Cd2(AsO4)F (C2/c): theory against experiment

Volume: calculated: DFT-r2SCAN 14.21 Å³/atom | expt.: 14.01 Å³/atom (diffraction)